Calculated properties

Formula, Space group, System, Theory, Remark, Calculated lowest direct bandgap [eV], experiment
Li3Sb, Fm-3m, -, DFT (PBE), -, 2.309, "Li3Sb (Fm-3m): smallest direct gap 3.1 eV (film, optical)"
SnGeSe2, Pmn21, -, r2SCAN meta-GGA, -, 1.021, -
SSeSn, P-3m1, +0.5% biaxial strain in the (0001) plane, HSE06@PBE, -, 1.824, -
MgO3Zn2, C2/m, "+1.6% uniaxial strain along [100], other dimensions held", mBJ, -, 3.554, "MgO3Zn2 (alloy, P63mc): band gap 3.99 eV (film, optical transmission)"
O9Pb3Ti2Zr, Pm, +2.25% biaxial strain in the (001) plane, HSE03, -, 3.305, -
Cl3K2Na, P-3m1, -1.2% biaxial strain in the (0001) plane, WC, -, 4.937, -
zinc-blende CSi, -, -1.5% biaxial strain in the (110) plane, PBEsol0, -, 6.286, "unstrained CSi (3C, F-43m): smallest direct gap 6.0 eV (298 K)"
In2SeTe, R3m, -, PBE+D3(BJ), doubtful: the gap is so narrow that the bands may be crossed or inverted, 0.070, -
AlGaN4Y2, R3m, -, revTPSS, -, 1.113, -
anatase HfO2, -, -, DFT (PBE), -, 4.780, "HfO2 (monoclinic, P21/c): smallest direct gap 5.61 eV (powder, 300 K, diffuse reflectance)"
AlGaO3, Cm, -, DFT (PBEsol), -, 3.302, "AlGaO3 (alloy, R-3c): band gap 6.45 eV (film, XPS energy-loss onset)"
Ba2O6TiZr, Fm-3m, -, DFT-LDA, -, 2.211, -
Ba2O6PbZr, P4/mmm, +2% uniaxial strain along [110], GLLB-SC, -, 1.950, -
GeO8Si3, Cmmm, +0.8% biaxial strain in the (001) plane, DFT (PBEsol), -, 3.773, -
BGa7P8, Pm, on the lattice of Ga7BAs8, DFT-LDA, -, 0.712, -
CdNaSb, Pnma, +2.4% biaxial strain in the (100) plane, r2SCAN meta-GGA, -, 0.197, -
BaF6Te, Fdd2, "+2% uniaxial strain along [010], other dimensions held", HSE06@PBE, -, 7.192, -
HfO4Sn, Cmmm, -1.5% uniaxial strain along [010], HSE06@PBE, -, 3.947, -
wurtzite MgO, P6_3mc, -, SCAN, -, 4.185, "MgO (magnesia, Fm-3m): band gap 7.8 eV"
AlAs2Ga, P3m1, +1% biaxial strain in the (0001) plane, HSE06@PBE, -, 1.283, -
Hf3O8Zr, Pmm2, -, DFT-LDA, -, 4.435, -
AsGa3P2, P3m1, -, HSE06@PBE, -, 2.106, -
marcasite-type P2Ru, Pnnm, +1% uniaxial strain along [100], HSE06@PBE, -, 1.683, -
AgI, Fm-3m, -, GW (G0W0 from PBE), -, 3.265, "AgI (wurtzite, P63mc): band gap 2.8 eV (300 K)"
rhombohedral S2W, -, -1.5% biaxial strain in the (0001) plane, PBE0@PBE, -, 3.365, "unstrained S2W (3R, R3m): smallest direct gap 2.06 eV (77 K, A exciton transition energy, exciton binding not added)"
CaO2Sr, R-3m, at 4 GPa, DFT (PBEsol), -, 3.493, -
CuAlTi2O6, R3, -2.25% biaxial strain in the (0001) plane, GW (G0W0 from PBEsol), -, 1.925, -
rhombohedral perovskite KNbO3, -, -, HSE06 hybrid DFT, -, 4.713, -
GeTi, F-43m, -, DFT-LDA, doubtful: the gap is so narrow that the bands may be crossed or inverted, 0.102, -
In4Ga3AlN8, P3m1, -1% biaxial strain in the (11-20) plane, r2SCAN meta-GGA, -, 0.296, -
AgHgS3Sb, Cc, -, r2SCAN meta-GGA, -, 1.614, -
6H-SZn, -, -, HSE06@PBE, -, 3.171, band gap 3.84 eV (6H)